Calculations on xifengite (Fe5Si3) (-1.2% biaxial strain in the (0001) plane) with PET-OMat-S (machine-learned potential) yield a volume per atom of 11 Å³/atom. Measurements on unstrained Fe5Si3 (P63/mcm) find a volume of 11.58 Å³/atom (diffraction).

With SevenNet-0+D3(BJ) (machine-learned potential), we obtain for CuAu-ordered Al0.5Ga0.5As (P-4m2) a volume per atom of 23 Å³/atom.

With PBE+D3(BJ), we obtain for WS3 (P4/nmm) (at 4.5 GPa) a volume per atom of 25 Å³/atom.

With PBE+D3(BJ), we obtain for BiYO2Te (I4mm) a volume per atom of 19 Å³/atom.

With MEAM (force field), we obtain for Fe (I4/mmm) (-3.6% biaxial strain in the (110) plane) a volume per atom of 12 Å³/atom. As measured, unstrained Fe (Im-3m) has a volume of 11.73 Å³/atom (diffraction).

Calculations on Ir7Pt (Cmmm) with GFN1-xTB (tight binding) yield a volume per atom of 16 Å³/atom.

Calculations on CsMnCl3 (R-3m) (-3% uniaxial strain along [1-100]) with PBEsol (remark: not the ground state) yield a volume per atom of 27 Å³/atom. Measurements on unstrained CsMnCl3 (R-3m) find a volume of 27.94 Å³/atom (diffraction).

Calculations on CoGe2 (P-3m1) with PBE yield a volume per atom of 15 Å³/atom.

Calculations on Re2MoO9 (P4/mmm) with LDA yield a volume per atom of 13 Å³/atom.

Calculations on Co5PdNi (Cm) (-1% biaxial strain in the (001) plane) with MACE-MPA-0 (machine-learned potential) yield a volume per atom of 12 Å³/atom.

With PBE, we obtain for V2Ag9Al3 (P-3m1) a volume per atom of 19 Å³/atom.

With PBEsol, we obtain for Nb6WC2N5 (P3m1) (+1.5% biaxial strain in the (0001) plane) a volume per atom of 11 Å³/atom.

With r²SCAN, we obtain for PbBiFeTiO6 (Imm2) (+1% biaxial strain in the (001) plane) a volume per atom of 13 Å³/atom.

Calculations on TiTaCo6 (P4/mmm) (+3.6% uniaxial strain along [100]) with RPBE yield a volume per atom of 12 Å³/atom.

With PET-OMat-S (machine-learned potential), we obtain for CsAg3O2 (P-3m1) (-1.6% biaxial strain in the (0001) plane) a volume per atom of 27 Å³/atom.

With rev-vdW-DF2, we obtain for SnMoSe4 (P2/m) a volume per atom of 23 Å³/atom.

With PBE+D3, we obtain for ordered Mg0.5Zn0.5O (P3m1) (-2% biaxial strain in the (10-10) plane) a volume per atom of 12 Å³/atom.

Calculations on TaNb2VO10 (Pm) with PBE+U yield a volume per atom of 14 Å³/atom.

Calculations on Hg2STe (P3m1) (+1% uniaxial strain along [0001]) with PW91 yield a volume per atom of 32 Å³/atom.

With PBE, we obtain for DyFe4Ge2 (P42/mnm) a volume per atom of 14 Å³/atom.

Calculations on ScBiAl2O6 (R3) (-0.8% uniaxial strain along [1-100]) with PBE yield a volume per atom of 11 Å³/atom.

With PET-MAD-S 1.6 (machine-learned potential), we obtain for CsCl-type PbTe a volume per atom of 32 Å³/atom. When PbTe (Fm-3m) is measured, the volume is 33.73 Å³/atom (diffraction).

With rSCAN, we obtain for hexagonal YSi2 a volume per atom of 19 Å³/atom. In the lab, it shows a volume of 17.71 Å³/atom (diffraction).

With MACE-MPA-0 (machine-learned potential), we obtain for PbCdTe2 (P3m1) a volume per atom of 42 Å³/atom.

Calculations on ordered TiGe0.5Si0.5 (C222) with PET-MAD-S 1.6 (machine-learned potential) yield a volume per atom of 16 Å³/atom.

With PET-OMat-S (machine-learned potential), we obtain for NbP (I41md) (+1% biaxial strain in the (001) plane) a volume per atom of 16 Å³/atom.

With MACE-MPA-0 (machine-learned potential), we obtain for In2AlP3 (P3m1) a volume per atom of 25 Å³/atom.

With PBE, we obtain for CuNi3Sn2Bi (Cm) a volume per atom of 18 Å³/atom.

Calculations on fcc Sn (+1.2% uniaxial strain along [111]) with LDA (remark: doubtful: the k-mesh, or the interpolation on it, may be too coarse) yield a volume per atom of 26 Å³/atom. Measurements on unstrained Sn (I41/amd) find a volume of 27.06 Å³/atom (298 K, diffraction).

Calculations on LiLaSb2O7 (I-4m2) (-3% biaxial strain in the (001) plane) with PET-OMat-S+D3(BJ) (machine-learned potential) yield a volume per atom of 13 Å³/atom.

With PET-OMat-S+D3(BJ) (machine-learned potential), we obtain for P-AuBr (-2% uniaxial strain along [100]) a volume per atom of 27 Å³/atom. In experiments on unstrained AuBr (P42/ncm), the volume is 28.02 Å³/atom (diffraction).

Calculations on rhombohedral perovskite BiAlO3 with PBEsol yield a volume per atom of 11 Å³/atom.